Calculated properties

B19 TiPd [Pmma] was studied in rev-vdW-DF2, where its atomic volume equals 15.4 Å3/atom. Experimentally, TiPd (Pm-3m) has a volume of 16.08 Å³/atom (diffraction). half-Heusler TiCoSb [F-43m] was studied in B3LYP, where its atomic volume equals 17.0 Å3/atom. Within B3LYP, Cs2ZnGe3Se8 [P212121] (remark: it relaxed far from the starting structure) is found to have an atomic volume of 36.7 Å3/atom. Experimentally, it has a volume of 30.14 Å³/atom (293 K, diffraction). Within r2SCANh, Heusler Co2TiAl [Fm-3m] is found to have an atomic volume of 12.5 Å3/atom. Within r²SCAN, BaY2ZnO5 [Pnma] is found to have an atomic volume of 13.8 Å3/atom. Experimentally, it has a volume of 13.81 Å³/atom (diffraction). α-Li2O was studied in vdW-DF-cx, where its atomic volume equals 8.2 Å3/atom. Experimentally, Li2O (Fm-3m) has a volume of 8.19 Å³/atom (diffraction). Pb2(VO)3(SeO3)5 [Pnma] was studied in r2SCAN+rVV10, where its atomic volume equals 14.3 Å3/atom. Measurements on Pb2(VO)3(SeO3)5 (Pnma) find a volume of 14.74 Å³/atom (293 K, diffraction). NbFeSb [F-43m] was studied in GGA-PBE, where its atomic volume equals 17.6 Å3/atom. Within revPBE, Pb2MnO4 [P-421c] is found to have an atomic volume of 16.4 Å3/atom. Measurements on Pb2MnO4 (P-421c) find a volume of 14.98 Å³/atom (diffraction). Within GGA-PBE, CsTmCdTe3 [Cmcm] is found to have an atomic volume of 38.6 Å3/atom. Experiment gives it a volume of 36.54 Å³/atom (293 K, diffraction). rutile GeO2 [P42/mnm] was studied in vdW-DF3-opt2, where its atomic volume equals 9.5 Å3/atom. In experiments on it, the volume is 9.26 Å³/atom (diffraction). L12 FeNi3 was studied in BLYP, where its atomic volume equals 11.7 Å3/atom. Measurements on it find a volume of 11.14 Å³/atom (diffraction). rock-salt NbC was studied in RPBE, where its atomic volume equals 11.4 Å3/atom. Experiment gives it a volume of 11.16 Å³/atom (diffraction). Within revPBE, L12 NbRh3 is found to have an atomic volume of 14.9 Å3/atom. In experiments on it, the volume is 14.43 Å³/atom (diffraction). PdGa [P213] was studied in PET-OMATPES (a learned potential that was trained on r2SCAN), at its own relaxed structure and not DFT's, where its atomic volume equals 14.8 Å3/atom. When PdGa (P213) is measured, the volume is 14.68 Å³/atom (295 K, diffraction). Ag6Mo10O33 [P-1] was studied in B3LYP (remark: it relaxed far from the starting structure), where its atomic volume equals 15.4 Å3/atom. Measurements on it find a volume of 13.71 Å³/atom (diffraction).